First-principles data

Crystal, Space group, Case, Method, Result, experimental value
SnO2, P42/nmc, on the lattice of ZrO2, HSE06, calculated minimum direct band gap 2.385 eV, "unstrained SnO2 (rutile, P42/mnm): band gap 3.6 eV (single crystal)"
La3Si2N3O4, Immm, "(001) in-plane biaxial strain of +2.25%, no out-of-plane cell relaxation", PBE, average nearest-neighbour interatomic distance 2.125 Å; shortest center-to-vertex distance in the Si coordination polyhedron 1.773 Å; longest Si bond length in the first coordination shell 1.920 Å, -
Ba3Fe2Si4O14, C2, -, PBE+U, atomic volume 13.9 Å³ per atom, -
wurtzite zinc(II) sulfide, P63mc, uniaxial strain ∥ [0001]: +0.75%, PET-OMat-S+D3(BJ) (machine-learned potential), atomic volume 19.5 Å³ per atom, unstrained ZnS (P63mc): volume 19.81 Å³/atom (diffraction)